Calculated properties

We ran r2SCAN on HfV2H4 (I41/a) and found that its lattice constant a is 5.393 Å and its lattice constant c is 7.795 Å.
When Rb substituting for Sr in rock-salt SrO (Fm-3m) (1 in 16) is calculated with r2SCAN, the lattice constant a is 5.193 Å, the mean distance from the doped site to its 6 nearest neighbours is 2.750 Å and the change in volume per atom is 1.363 %.
We ran PBEsol on ThCr2Si2-type BaRu2As2 and found that its lattice constant a is 4.145 Å and its lattice constant c is 12.05 Å. As measured, it has a = 4.152, c = 12.25 Å (ThCr2Si2-type tetragonal, 300 K, powder XRD).
We ran r2SCAN on ZnMn3O7 (R-3) (remark: not the ground state) and found that its lattice constant a is 7.520 Å and its lattice constant c is 14.29 Å. Experiment gives it a = 7.55, c = 14.22 Å (X-ray diffraction).
When a substitutional Ga impurity at the B site in Rh6BSn4 (P63/mmc) (site fraction 1/4) is calculated with r2SCAN, the lattice constant a is 5.614 Å, the lattice constant c is 14.08 Å, the mean distance from the doped site to its 6 nearest neighbours is 2.379 Å and the change in volume per atom is 2.418 %.
We ran HSE06 on a substitutional Pb impurity at the Ti site in pseudobrookite MgTi2O5 (site fraction 1/12) and found that its lattice constant a is 3.741 Å, its lattice constant b is 9.790 Å, its lattice constant c is 10.07 Å, its mean distance from the doped site to its 6 nearest neighbours is 2.133 Å and its change in volume per atom is 2.220 %.
We ran r2SCAN on Sc3Cu4Sn2 (P31m) and found that its lattice constant a is 6.661 Å and its lattice constant c is 4.169 Å.
We ran HSE06 on K2Li2SSe (P4mm) and found that its lattice constant a is 4.401 Å and its lattice constant c is 7.115 Å.
When a substitutional Te impurity at the S site (next to 2 Mo and 1 Ta) in Ta2NbMoS8 (Pmm2) (site fraction 1/16) is calculated with r2SCAN+D3(BJ), the lattice constant a is 3.308 Å, the lattice constant b is 12.45 Å, the lattice constant c is 5.747 Å, the mean distance from the doped site to its 3 nearest neighbours is 2.741 Å and the change in volume per atom is 2.971 %.
We ran r2SCAN on a substitutional Nb impurity at the Ge site in double perovskite MgLa2GeO6 (site fraction 1/4) and found that its lattice constant a is 5.577 Å, its lattice constant c is 13.36 Å, its mean distance from the doped site to its 6 nearest neighbours is 2.025 Å and its change in volume per atom is 2.273 %.
When In5GaAl3As9 (P1) (two widely spaced dopants) is calculated with HSE06, the lattice constant a is 9.346 Å, the lattice constant b is 11.07 Å, the lattice constant c is 11.07 Å and the shortest distance between the two Ga atoms is 7.122 Å.
We ran r2SCAN on a substitutional Mn impurity at the Sn site in fluorite-type PtSn2 (Fm-3m) (site fraction 1/16) and found that its lattice constant a is 6.442 Å, its mean distance from the doped site to its 4 nearest neighbours is 2.785 Å and its change in volume per atom is -1.923 %.
We ran r2SCAN on Ru substituting for Ge in Hf3Ge2 (P4/mbm) (1 in 12) and found that its lattice constant a is 7.109 Å, its lattice constant c is 3.724 Å, its mean distance from the doped site to its 9 nearest neighbours is 2.758 Å and its change in volume per atom is 0.352 %.
We ran r2SCAN on LaNiGe (P4/nmm) and found that its lattice constant a is 4.271 Å, its lattice constant c is 6.882 Å, its density is 7.147 g/cm³, its mean distance to the nearest neighbour is 2.641 Å and its shortest distance between two atoms is 2.469 Å.
When As substituting for S (next to 4 Zn) in HgZn2S2Se (R3m) (1 in 8) is calculated with r2SCAN, the lattice constant a is 3.949 Å, the lattice constant c is 30.30 Å, the mean distance from the doped site to its 4 nearest neighbours is 2.380 Å and the change in volume per atom is 0.809 %.
When a substitutional Nb impurity at the Ta site (next to 2 Ag, 7 Al, 3 Cu and 4 Ta) in Ta2AgCuAl2 (Pm) (site fraction 1/12) is calculated with r2SCAN, the lattice constant a is 5.046 Å, the lattice constant b is 8.211 Å, the lattice constant c is 5.104 Å, the mean distance from the doped site to its 16 nearest neighbours is 3.003 Å and the change in volume per atom is 0.109 %.
When LiBaSb (P4/nmm) is calculated with HSE06, the lattice constant a is 4.944 Å, the lattice constant c is 7.589 Å, the density is 4.764 g/cm³, the mean distance to the nearest neighbour is 3.098 Å and the mean distance from Sb to its 4 nearest neighbours is 2.935 Å.
When Ga substituting for Au in purple plague (AuAl2) (Fm-3m) (12.5% Ga) is calculated with r2SCAN, the lattice constant a is 6.009 Å, the mean distance from the doped site to its 8 nearest neighbours is 2.645 Å and the change in volume per atom is -0.098 %.
When a substitutional Ge impurity at the Sn site in Ba2Au7Sn (P-4m2) (site fraction 1/4) is calculated with r2SCAN, the lattice constant a is 4.715 Å, the lattice constant c is 11.17 Å, the mean distance from the doped site to its 8 nearest neighbours is 2.998 Å and the change in volume per atom is -0.026 %.
We ran PBEsol on a film, in (110) orientation, of La3RhAu (thickness ≈ 12 Å, indices referred to the ordered cell) and found that its lattice constant a is 6.931 Å, its lattice constant b is 10.58 Å, its mean distance to the nearest neighbour is 2.790 Å and its height between the outermost atoms is 10.11 Å.
When a substitutional Cu impurity at the Zn site in antiperovskite Ni3ZnC (site fraction 1/8) is calculated with r2SCAN, the lattice constant a is 3.731 Å, the mean distance from the doped site to its 12 nearest neighbours is 2.719 Å and the change in volume per atom is -0.059 %.
We ran r2SCAN on GaSiTe4 (I-4) and found that its lattice constant a is 6.029 Å and its lattice constant c is 10.74 Å.
When calcite-type TiBO3 (R-3c) is calculated with r2SCAN, the lattice constant a is 4.671 Å and the lattice constant c is 14.83 Å. In the lab, it shows a = 4.672, c = 14.949 Å (diffraction).
When YZn2Ga2 (I4/mmm) is calculated with r2SCAN, the lattice constant a is 4.074 Å, the lattice constant c is 10.79 Å, the density is 6.660 g/cm³, the mean distance to the nearest neighbour is 2.585 Å and the shortest distance between two atoms is 2.366 Å.
When a substitutional Ge impurity at the Sb site (site 2 of 3) in Al4B2As3Sb3 (Cm) (site fraction 1/9) is calculated with r2SCAN, the lattice constant a is 17.55 Å, the lattice constant b is 3.877 Å, the lattice constant c is 7.985 Å, the mean distance from the doped site to its nearest neighbour is 2.071 Å and the change in volume per atom is -1.612 %.
We ran PBEsol on Zn substituting for In in Cd3In (P4/mmm) (under +0.8% of biaxial strain in the (001) plane, 25% Zn) and found that its lattice constant a is 4.482 Å, its lattice constant c is 4.338 Å, its mean distance from the doped site to its 12 nearest neighbours is 3.075 Å and its change in volume per atom is -1.539 %.
When BaZnCl4 (Pbcn) is calculated with HSE06, the lattice constant a is 6.541 Å, the lattice constant b is 15.45 Å, the lattice constant c is 6.925 Å, the density is 3.269 g/cm³, the mean distance to the nearest neighbour is 2.437 Å and the shortest distance between two atoms is 2.281 Å. In experiments on it, a = 6.49, b = 15.374, c = 6.824 Å (diffraction, on the paper's own axes).
When a substitutional Sb impurity at the Zn site in chalcopyrite-type ZnSiP2 (site fraction 1/10) is calculated with r2SCAN, the lattice constant a is 5.452 Å, the lattice constant c is 10.40 Å, the mean distance from the doped site to its 4 nearest neighbours is 2.675 Å and the change in volume per atom is 2.148 %.
We ran PBEsol on ZnSn4 (C2/c) and found that its lattice constant a is 6.408 Å, its lattice constant b is 11.76 Å and its lattice constant c is 6.555 Å.
We ran r2SCAN on a substitutional Cd impurity at the Pd site in pyrite-type PdN2 (with 6.25% cadmium) and found that its lattice constant a is 5.046 Å and its mean distance from the doped site to its 6 nearest neighbours is 2.315 Å.
We ran r2SCAN on a substitutional Ga impurity at the Cr site in L12-ordered CrPt3 (site fraction 1/8) and found that its lattice constant a is 3.898 Å, its mean distance from the doped site to its 12 nearest neighbours is 2.760 Å and its change in volume per atom is 0.299 %.
We ran HSE06 on a substitutional O impurity at the F site (next to 2 Li and 2 Mn) in Li2MnF5 (P-1) (site fraction 1/20) and found that its lattice constant a is 10.06 Å, its lattice constant b is 4.932 Å, its lattice constant c is 7.282 Å, its mean distance from the doped site to its 4 nearest neighbours is 1.998 Å and its change in volume per atom is -2.271 %.